Simulation summary

DFT-r2SCAN run on Sn2Se3Te [P-3m1] (remark: doubtful: it includes the strain energy of another functional's geometry) finished: energy of formation = -0.34 eV per atom
DFT-PBEsol run on Pd5Co2Mn [Pm] finished: net moment = 1.13 μB per atom
DFT-PBE run on SnZr3Ba4O12 [P4/mmm], +2% biaxial strain in the (001) plane finished: calculated band gap = 2.35 eV
DFT-PBE run on RuCaO2Se [P4/mmm], at 5 GPa (remark: doubtful) finished: net moment = 0.11 μB per atom
r2SCAN+rVV10 run on CdI2-type PtSe2, -3% uniaxial strain along [1-100] (remark: doubtful: it relaxed to a cell whose proportions differ from the given one's by over 8%) finished: volume = 21.4 Å³ per atom [measured: unstrained PtSe2 (P-3m1): volume = 20.18 Å³/atom (diffraction)]
DFT-PBE run on eta-Hf3N2 [R-3m], +1% uniaxial strain along [0001] finished: volume = 14.0 Å³ per atom
MACE-MPA-0+D3(BJ) (machine-learned potential) run on 1T-SnSe2 [P-3m1], -1% biaxial strain in the (0001) plane finished: lowest optical phonon at the zone centre (negative if imaginary) = 117.8 cm⁻¹
DFT (LDA) run on Zr2Br5Cl3 [P1], +2.4% biaxial strain in the (010) plane, other dimensions held finished: energy relative to the unstrained cell = 3.856 meV/atom, mean in-plane stress, positive in tension = 0.828 GPa
vdW-DF run on ZrHfS4 [P-4m2] finished: calculated band gap = 0.95 eV
DFT-PBEsol run on NbTaN2 [P-6m2], P-6m2 order with 62% unlike pairs finished: density of states within about 0.4 eV of the Fermi level = 0.119 states/eV per atom, energy relative to the P-6m2 order with 25% unlike pairs = 0.351 meV/atom
PET-OMat-S (machine-learned potential) run on CdTe [P63/mmc], at 1 GPa finished: volume = 28.7 Å³ per atom [measured: CdTe (F-43m) at ambient pressure: volume = 34.01 Å³/atom (diffraction)]
rev-vdW-DF2 run on Ge2BiSbSe5 [R3m], +1% biaxial strain in the (0001) plane finished: lattice constant a = 4.054 Å, lattice constant c = 50.33 Å, density = 6.056 g/cm³, mean distance to the nearest neighbour = 2.778 Å, shortest distance from Sb to its first shell of neighbours = 2.838 Å, longest distance from Sb to its first shell of neighbours = 2.972 Å
PET-OMat-S (machine-learned potential) run on Ga2TeS [R-3m] finished: volume = 22.3 Å³ per atom
LAK run on ScAlN2 [Cm] finished: mean electron mass = 1.08 electron masses
revTPSS run on Cd4BeSe2Te3 [Cm], +2% uniaxial strain along [001] finished: volume = 29.9 Å³ per atom
DFT-PBE run on SnGe [P63/mmc] finished: volume = 25.1 Å³ per atom
DFT-r2SCAN run on Na3PaF8 [I4/mmm], +2.4% uniaxial strain along [001] finished: lowest optical phonon at the zone centre (negative if imaginary) = 44.87 cm⁻¹, mean electronic relative permittivity = 2.176, long-wavelength refractive index (mean over directions) = 1.475, birefringence (extraordinary less ordinary index) = -0.009
rVV10 run on NbTi3O8 [P2/m], +1.5% biaxial strain in the (100) plane (remark: doubtful) finished: density of states within about 0.4 eV of the Fermi level = 0.371 states/eV per atom
DFT (LDA) run on CoMnN [Pnma] finished: net moment = 1.02 μB per atom
HSE06@PBE run on LiCs2SbI6 [Fm-3m], -1.5% biaxial strain in the (001) plane finished: calculated band gap = 2.18 eV
DFT-PBE run on TiNbHf2O8 [P-42m], -1.6% uniaxial strain along [001] finished: largest spin moment on one atom = 0.695 μB, energy relative to the unstrained cell = 3.598 meV/atom, uniaxial stress, positive in tension = -6.158 GPa
DFT-PBEsol run on Pb2ZrSnO6 [I4mm] finished: density = 8.568 g/cm³, mean distance to the nearest neighbour = 2.134 Å, lattice constant a = 5.805 Å, lattice constant c = 8.285 Å, mean distance from the Zr site to its 6 nearest neighbours = 2.077 Å
DFT-PBEsol run on WZrAg2O6 [R-3] finished: density = 7.989 g/cm³, mean distance to the nearest neighbour = 2.027 Å, lattice constant a = 5.498 Å, lattice constant c = 13.98 Å, mean distance from the Ag site to its first shell of neighbours = 2.489 Å
DFT (LDA) run on Sc5GaN6 [P-6m2] finished: mean electron mass = 0.52 electron masses
DFT (LDA) run on Hg4CdS5 [I-4m2], +3% uniaxial strain along [110] finished: energy relative to the unstrained cell = 1.782 meV/atom, uniaxial stress, positive in tension = 0.818 GPa
DFT-PBEsol run on AlCuSb2P2 [C2], on the lattice of CuAlAs2P2 finished: mean distance to the nearest neighbour = 2.352 Å, mean distance from the Sb site to its 4 nearest neighbours = 2.567 Å
DFT-r2SCAN run on InNaI2O6 [Pc] (remark: doubtful: it includes the strain energy of another functional's geometry) finished: energy of formation = -0.59 eV per atom
DFT-PBE run on AlTa3C2 MAX phase, -1.2% biaxial strain in the (10-10) plane finished: volume = 13.1 Å³ per atom [measured: unstrained AlTa3C2 (P63/mmc): volume = 13.18 Å³/atom (293 K, diffraction)]
WC run on PtSTe [R3m] finished: density of states within about 0.2 eV of the Fermi level = 0.613 states/eV per atom, mean Fermi velocity = 3.345 10⁵ m/s
DFT (LDA) run on SnGeS2 [Cm] finished: density = 5.072 g/cm³, mean distance to the nearest neighbour = 2.621 Å, lattice constant a = 6.776 Å, lattice constant b = 3.871 Å, lattice constant c = 6.752 Å, β of the conventional cell = 109.2 °
DFT-PBE run on B2 ZnTi, +0.8% biaxial strain in the (001) plane finished: energy relative to the unstrained cell = 0.481 meV/atom, mean in-plane stress, positive in tension = 0.872 GPa
r2SCAN+rVV10 run on In2O [Pn-3m] finished: density of states within about 0.2 eV of the Fermi level = 0.413 states/eV per atom